DFT results

formula; symmetry; system; method; remark; result; expt.
tetragonal CaLa2S4 (calcium lanthanum sulphide); I-42d, no. 122; +2% isotropic strain within the (001) plane; HSE06@PBE; -; calculated band gap 3.20 eV; unstrained CaLa2S4 (Th3P4 type, I-43d): band gap 2.7 eV (powder)
rhombohedral GeSn4; R-3m, no. 166; -; PBEsol; -; density of states within about 0.2 eV of the Fermi level 0.078 states/eV per atom; -
tetragonal CdZnSe2; P-4m2, no. 115; +3% isotropic strain within the (001) plane; r2SCAN+rVV10; -; calculated band gap 1.23 eV; unstrained CdZnSe2 (alloy, F-43m): band gap 2.1 eV (experimental value quoted from Adachi's 2009 compilation)
Ti4W3IrSi8; Pm; +1% uniaxial strain along [010]; PBE; -; density of states within about 0.4 eV of the Fermi level 0.608 states/eV per atom; -
alpha-ditantalum carbide; P-3m1, no. 164; +2.4% isotropic strain within the (0001) plane; PBE; -; "density of states at the Fermi level 0.251 states/eV per atom; mean Fermi velocity 4.008 10⁵ m/s"; -
tetragonal Cd4ZnSe5; I-4m2, no. 119; -; HSE06; -; calculated band gap 1.62 eV; -
Zn2SnGeO6; R3; +1.2% biaxial strain in the (0001) plane; optB88-vdW; -; calculated band gap 1.26 eV; -
monoclinic TiGeN2O; Cc, no. 9; strained +2.25% in shear between [001] and [100]; CHGNet 0.3.0+D3(BJ) (machine-learned potential); -; "energy relative to the unstrained cell 0.348 meV/atom; shear stress 0.281 GPa"; -
GaInAl2N4; P2/m; -; LDA; -; volume 9.6 Å³ per atom; -
tetragonal Sr2HfMnO6; P4/mmm, no. 123; pressure: 20 GPa; PBE; not the ground state; largest spin moment on one atom 2.262 μB; -
tetragonal CoNi2Cu; I-4m2, no. 119; -; PET-OMat-S (machine-learned potential); -; "elastic constant C44 113.9 GPa; Poisson's ratio (Hill average) 0.316; longitudinal speed of sound in a polycrystal 5.636 km/s; transverse speed of sound in a polycrystal 2.921 km/s; elastic Debye temperature 437.4 K"; -
6H-carborundum; -; -; WC; -; volume 10.5 Å³ per atom; volume 10.36 Å³/atom (6-layer polytype, diffraction)
rhombohedral Ge3Si3N8; R-3m, no. 166; uniaxial strain ε = -1.2% along [0001]; PBEsol; -; "lattice constant a 5.641 Å; lattice constant c 13.71 Å; density 5.461 g/cm³; mean distance to the nearest neighbour 1.878 Å; shortest distance from Ge to its first shell of neighbours 1.866 Å; longest distance from Ge to its first shell of neighbours 1.954 Å"; -
NiAs-type titanium monoarsenide; -; under biaxial strain of +1.6% in the (0001) plane, other dimensions fixed; PBE; -; "density of states within about 0.2 eV of the Fermi level 0.854 states/eV per atom; mean Fermi velocity 2.780 10⁵ m/s; energy relative to the unstrained cell 6.631 meV/atom; mean in-plane stress, positive in tension 3.515 GPa"; -
tetragonal SrAgSF; P4/nmm, no. 129; -; PBEsol; -; lowest optical phonon at the zone centre (negative if imaginary) 37.14 cm⁻¹; -
tetragonal TiFeCoPt; P4mm, no. 99; uniaxial strain ε = +1% along [110]; PBE; -; "lattice constant a 3.152 Å; lattice constant c 5.507 Å; density 10.86 g/cm³; mean distance to the nearest neighbour 2.520 Å; shortest distance from Ti to its first shell of neighbours 2.520 Å; longest distance from Ti to its first shell of neighbours 2.665 Å"; -